Calculated properties

With RPBE, we obtain for AlVO4 in I41/a a calculated VBM–CBM gap of 1.92 eV.

With DFT-PBE, we obtain for Ga2B2N3P in Amm2 a calculated VBM–CBM gap of 0.56 eV.

With HSE06@PBE, we obtain for KRbGe2O3 in R-3m (fixed KRbSn2O3 cell) a calculated VBM–CBM gap of 1.96 eV.

With GW (G₀W₀@LDA), we obtain for CaTiO3 in P4mm a calculated VBM–CBM gap of 4.09 eV. Experimentally, CaTiO3 (orthorhombic perovskite, Pnma) has a band gap of 3.5 eV.

With optB88-vdW, we obtain for ZrTi6N7 in C2/m (under biaxial strain of +1.6% in the (001) plane) a calculated VBM–CBM gap of 0.00 eV.

With DFT-HSE06, we obtain for Cd3S2Se in Cm a calculated VBM–CBM gap of 1.85 eV.

Calculations on L12-ordered Au3Cu ((001) in-plane biaxial strain of +1.5%, no out-of-plane cell relaxation) with DFT-PBE yield a calculated VBM–CBM gap of 0.00 eV. When unstrained Au3Cu (ordered L1_2, Pm-3m) is measured, the band gap is 0 eV (metallic, no gap).

With DFT-PBEsol, we obtain for gamma-Si3N4 in Fd-3m (under biaxial strain of +0.8% in the (001) plane) a calculated VBM–CBM gap of 3.15 eV. When unstrained Si3N4 (γ, spinel, Fd-3m) is measured, the band gap is 5.05 eV.

Calculations on ZnSnO2 in P4mm with B3LYP yield a calculated VBM–CBM gap of 2.90 eV.

With PBE0, we obtain for anatase TiO2 ((001) in-plane biaxial strain of +2.4%, no out-of-plane cell relaxation) a calculated VBM–CBM gap of 4.19 eV. In experiments on unstrained TiO2 (anatase, I41/amd), the band gap is 3.2 eV (bulk).

With LAK, we obtain for ordered PbS0.5Se0.5 in P-4m2 a calculated VBM–CBM gap of 0.74 eV. When PbS0.5Se0.5 (alloy, Fm-3m) is measured, the band gap is 0.33 eV (300 K).

With DFT-PBEsol, we obtain for PdPtSi2 in P21/m (-1.5% uniaxial deformation along [010]) a calculated VBM–CBM gap of 0.00 eV.

With DFT (LDA), we obtain for HfSiO4 in C2 a calculated VBM–CBM gap of 4.76 eV. When HfSiO4 (amorphous) is measured, the band gap is 6.0 eV.

Calculations on YLuO3 in P3m1 (-3% biaxial strain in the (0001) plane) with DFT-r2SCAN yield a calculated VBM–CBM gap of 4.93 eV.

With DFT-PBE, we obtain for PdNi in R-3m (-1.5% uniaxial strain along [11-20], other dimensions held) a calculated VBM–CBM gap of 0.00 eV.

Calculations on LaZnTl in P63/mmc with DFT (LDA) yield a calculated VBM–CBM gap of 0.00 eV.

Calculations on ordered Sb2S1.5Se1.5 in Pmc21 (+3.6% uniaxial deformation along [001]) with r²SCAN+D3(BJ) yield a calculated VBM–CBM gap of 1.02 eV. In experiments on Sb2S1.5Se1.5 (alloy, Pnma), the band gap is 1.33 eV (nanostructure, optical absorption).

Calculations on TiAlAs in Fdd2 (under biaxial strain of +1.2% in the (001) plane) with optB88-vdW yield a calculated VBM–CBM gap of 0.00 eV.

With LAK, we obtain for YSc4InN6 in Cm ((100) in-plane biaxial strain of +2%, no out-of-plane cell relaxation) a calculated VBM–CBM gap of 1.08 eV.

With DFT-PBEsol, we obtain for pyrophanite (MnTiO3) (under biaxial strain of -1.5% in the (0001) plane) a calculated VBM–CBM gap of 1.04 eV.

With rVV10, we obtain for Ge2Ga2Te5 in P-3m1 (at 2 GPa) a calculated VBM–CBM gap of 0.00 eV.

With DFT-PBEsol, we obtain for Sr3Hf2SnO9 in P-3m1 (under biaxial strain of +1.6% in the (0001) plane) a calculated VBM–CBM gap of 4.00 eV.

With PBEsol0, we obtain for WMoSTe3 in P3m1 a calculated VBM–CBM gap of 1.27 eV.

Calculations on Mo4GaCP2 in P-3m1 with DFT-PBEsol yield a calculated VBM–CBM gap of 0.00 eV.